Computed values

Experimentally, unstrained SiO2 (P3221) has a volume of 12.55 Å³/atom (diffraction). alpha-quartz silica (+1% biaxial strain in the (0001) plane) was studied in non-SCC DFTB (tight binding), where its mean atomic volume equals 13 Å³/atom.

Within GGA-PBEsol, elpasolite CLYC [Fm3̄m, no. 225] (+2% uniaxial strain along [110], other dimensions held) is found to have a static dielectric constant κ of 11.

ordered Ge₀.₂₅Si₀.₇₅O₂ [C2/m, no. 12] (+0.75% biaxial strain in the (100) plane) was studied in DFT-LDA, where its directionally averaged hole effective mass (harmonic mean) equals 1.264 m₀.

Within r2SCAN meta-GGA, MoSeTe [P6̄m2, no. 187] (remark: doubtful) is found to have a directionally averaged hole effective mass (harmonic mean) of 0.866 m₀.

ordered HgSe₀.₅Te₀.₅ [P3m1, no. 156] (+1% uniaxial strain along [11-20]) was studied in SevenNet-0 (machine-learned potential), where its strain energy equals 0.172 meV/atom and its uniaxial stress (tension positive) equals 0.164 GPa.

Na₂Al₂SiAs [P4mm, no. 99] was studied in PET-OMat-S (machine-learned potential), where its formation energy equals -0.2 eV/atom.

Pt3PdSi4 [Pm] (-0.75% uniaxial strain along [100]) was studied in RPBE+SOC, where its electronic density of states near the Fermi level (within about 0.2 eV) equals 0.236 states/eV per atom.

Within GGA-PBE, MgZn6O7 [C2/m] (remark: doubtful: it includes the strain energy of another functional's geometry) is found to have a formation energy of -1.5 eV/atom.